Computed values

We ran DFT (r2SCAN) on SnGe in Cm and found that its density of states within about 0.4 eV of the Fermi level is 0.081 states/eV per atom. When WC-type ZrTe is calculated with r²SCAN-L, the density of states within about 0.4 eV of the Fermi level is 0.270 states/eV per atom. As measured, MnSn2 (I4/mcm) has an ordered moment of 2.33 μB (for Mn). When intermetallic MnSn2 in I4/mcm, tetragonal is calculated with DFT (LDA), the density of states within about 0.4 eV of the Fermi level is 0.639 states/eV per atom, the spin polarisation near the Fermi level is -25.69 % and the largest spin moment on one atom is 2.094 μB. We ran DFT-PBEsol on Ti2Ru in P4/mmm and found that its density of states within about 0.4 eV of the Fermi level is 0.828 states/eV per atom. We ran hybrid DFT (HSE06) on intermetallic NiIn3 in P4_2/mnm, tetragonal and found that its density of states within about 0.4 eV of the Fermi level is 0.367 states/eV per atom. When P-site Ge in calcium copper phosphide (CaCuP) in P6_3/mmc, hexagonal (x_Ge = 25%) is calculated with SCAN, the density of states within about 0.4 eV of the Fermi level is 0.175 states/eV per atom. We ran r²SCAN+rVV10 on neutral interstitial P in scandium nickel phosphide (ScNi2P2) in P-3m1, trigonal (periodic cell with 30 atoms) and found that its density of states within about 0.4 eV of the Fermi level is 0.572 states/eV per atom. When O substituting for N (site 3 of 4) in Hf2CN in Pmm2 (1 in 8) is calculated with DFT (LDA), the density of states within about 0.4 eV of the Fermi level is 0.204 states/eV per atom.